Calculated properties

Crystal  Symmetry  System  Method  Remark  Result  measured
Fr2HfF6  P-3m1  -  PET-MAD-S 1.6 (machine-learned potential)  -  formation enthalpy -3.68 eV/atom  -
FeCo2Ni5  P2/m  -  EAM (force field)  -  incompressibility 171 GPa  -
FrLiHgTeSe  C222_1  -  DFT-PBEsol  -  incompressibility 22 GPa  -
TiW2RuN2  Imm2  -  DFT-PBEsol  -  isotropic aggregate V_P 6.007 km s⁻¹; aggregate shear-wave velocity V_S 3.103 km s⁻¹; Debye temperature from elastic constants 456.5 K  -
LiRh2Al  Fm-3m  -  DFT-r2SCAN  -  volume per atom 12.6 Å^3/atom  -
ordered In0.75Al0.25Sb  R3m  -  DFT-r2SCAN  -  length of lattice vector a 4.567 Å; cell length c 44.79 Å; theoretical density 5.287 g cm⁻³; avg. NN distance r_NN 2.771 Å  -
Y2NiIn  P4/mmm  -  DFT-r2SCAN  -  volume per atom 22.8 Å^3/atom  -
MgZn4Te4S  I-4  -  DFT-PBEsol  -  hole conductivity effective mass (directional harmonic mean) 0.265 m_e; G_H 21.88 GPa; isotropic Young's modulus in the Voigt–Reuss–Hill (VRH) scheme 57.42 GPa; elastic constant C11 75.07 GPa; elastic constant C12 35.86 GPa  -
Mg2CdZnSe4  P3m1  -  DFT-PBEsol  without LO-TO splitting  top zone-centre optical mode 314 cm-1  -
BeO  P42/mnm  -  DFT-HSE06  -  calculated bandgap 9.05 eV  BeO (P63mc): band gap = 10.6 eV
Ba2HgS2Br2  C2/m  -  DFT-r2SCAN  -  volume per atom 37.8 Å^3/atom  -
RbCuAg2TeSe  Cm  -  DFT-PBEsol  -  volume per atom 30.8 Å^3/atom  -
BiSbTe3  P2_1/m  -  DFT-PBEsol  -  incompressibility 23 GPa  -
PtSe2  R-3m  at p = 1 GPa  r2SCAN+D3(BJ)  -  volume per atom 21.9 Å^3/atom  PtSe2 (P-3m1) at ambient pressure: volume = 20.18 Å³/atom (diffraction)
ordered W0.5Mo0.5Ru  P4/mmm  -  DFT-r2SCAN  doubtful  resistivity ρ at 300 K 16.9 micro-ohm cm  -
Mg2HgZnS4  I-42m  -  DFT-r2SCAN  -  calculated bandgap 2.19 eV  -